Calculated properties

LTO La$_2$NiO$_4$ by HSE06 => largest absolute integrated magnetization in any Ni atomic sphere 1.64 μ_B; vs lab value: ordered moment 1.7 μB (for Ni, roughly, by neutron diffraction)